How well do first-principles methods describe C5H11N13O7 (P-1)?

Volume. Calculations give 8.82 Å³/atom with r2SCAN+rVV10. In the lab it is 9.30 Å³/atom (160 K, diffraction).